Computed values

[r2SCAN+SOC] Th(SO4)(OH)2 in Pnma: r2SCAN gap with the coupling = 5.75 eV
[r2SCAN shifted to the HSE06 gap] GeO2 in Ama2: refractive index at 589 nm (along a) = 1.61, refractive index at 589 nm (along b) = 1.60, refractive index at 589 nm (along c) = 1.61 [experiment: GeO2 (P3121): refractive index 1.735 (at 589 nm, along c, polarizing microscope); GeO2 (α-quartz type, P3121): refractive index 1.695 (in the basal plane)]
[HSE] La₃NpO₄Cl₄ in P4mm, no. 99: computed band gap = 2.70 eV
[r²SCAN] Am₂ON in R3̄m, no. 166: mean Bader basin volume (Am) = 18.9 Å³, mean Bader basin volume (O) = 12.4 Å³, mean Bader basin volume (N) = 13.6 Å³
[HSE] LiMnPO₄ in Cmcm, no. 63: computed least direct gap = 5.54 eV
[r2SCAN+rVV10] Lu4CoCl5 in C2/m: magnetic moment = 0.00 μB/atom
[HSE] Ba2CuMgSb2F14 in P-1: sizes of the largest moments within atomic spheres (Cu) = 0.81 μB
[r2SCAN+rVV10] PbTcO₄F in C2/m, no. 12: energy above hull = 60 meV/atom, cohesive energy = 4.85 eV/atom, density = 4.83 g/cm³, formation energy with spin-orbit coupling = -1.656 eV/atom
[r2SCAN+rVV10] C₁₀H₁₈N₂O₇Zn in P1̄, no. 2: field gradient Vzz (Zn) = -3.49 ×10²¹ V/m², field gradient's asymmetry (Zn) = 0.39, quadrupole coupling size (Zn) = 10.3 MHz, highest NQR line (Zn) = 3.00 MHz
[r²SCAN] V₃Ir₂Pt₃ in Immm, no. 71: bulk modulus = 249 GPa
[r2SCAN+SOC] Ba2In2O5 in Pmm2: valence spin splitting = 0.00 meV, conduction spin splitting = 0.00 meV
[r2SCAN+rVV10 shifted to the HSE06 gap] Tl3BiPu2S6 in C2/m: refractive index at 589 nm (at 32° from a) = 2.97, refractive index at 589 nm (at 14° from c) = 3.04, refractive index at 589 nm (along b) = 3.11